DFT results

- Tl3BO3 in P63/m, neutral Tl vacancy, 28-atom cell: DD-PBE0 (remark: doubtful) total spin magnetic moment of the cell 0.000 μB, maximum site-projected spin moment 0.000 μB
- HfS₂ in R-3m, No. 166, nanosheet, 3 ML: HSE06+D3 calculated direct gap Eg,dir 2.886 eV
- HfZrC (11-20) in P3m1, No. 156, 4.9-Å-thick slab: HSE06 (remark: doubtful: it includes the strain energy of another functional's geometry) surface energy σ 2.52 J m-2
- LiNb₃O₈ in P2₁/m, No. 11, Cd_Li, 1-in-4 replacement: HSE06 (remark: doubtful: it includes the strain energy of another functional's geometry) substitution energy E_sub 3.67 eV
- Y₂NiPd₇P₄ in P-1, No. 2, short dopant–dopant distance: r²SCAN shortest Ni–Ni distance 2.748 Å
- Sc₂ZnGa in P4/mmm, No. 123, Pb_Ga, 1-in-8 replacement: HSE06 (remark: doubtful: it includes the strain energy of another functional's geometry) substitution energy E_sub 0.73 eV
- FeSi₂ (110) in P4/mmm, No. 123, 7.6-Å-thick slab: HISS WF 4.91 eV [experiment: FeSi2 (Cmce): work function 4.7 eV (film, ultraviolet photoelectron spectroscopy)]
- HfTiSSe3, sheet: HSEsol CBM depth below vacuum 5.30 eV
- ZrSe3 in P21/m, W substituting for Zr, 1 in 12: HSE06 calculated electronic gap between occupied and empty levels 0.000 eV
- Ba₂LaRuO₆ in P-1, No. 2, N_O (site 3 of 3), 1-in-24 replacement: HISS (remark: not the ground state) calculated largest Eg near the Fermi energy 2.695 eV, calculated electronic gap between occupied and empty levels 2.695 eV, total spin magnetic moment of the cell 9 μB, maximum site-projected spin moment 1.969 μB
- MgLaCu₂ (10-10) in P6₃/mmc, No. 194, 7.9-Å-thick slab: HSE03 (remark: doubtful: it includes the strain energy of another functional's geometry) surface energy σ 1.14 J m-2
- Ba₄PI₅ in P-1, No. 2, Te_I (site 3 of 3), 1-in-15 replacement: r2SCAN+D3(BJ) total spin magnetic moment of the cell 1 μB, maximum site-projected spin moment 0.714 μB
- Hf₂TiSnTe₅S₃ in Pm, No. 6: vdW-DF-cx average DOS within approximately ±0.4 eV of the Fermi level 0.349 states/eV per atom
- Sr₂CaO₃ in P-3m1, No. 164, Ba_Sr, 1-in-8 replacement: r2SCAN+D4 substitution energy E_sub 0.83 eV
- Hf₂Si in I4/mcm, No. 140: LDA average DOS within approximately ±0.4 eV of the Fermi level 0.478 states/eV per atom
- ScZnIn₂ (001) in Cmcm, No. 63, 5.0-Å-thick slab: PBEsol WF 3.88 eV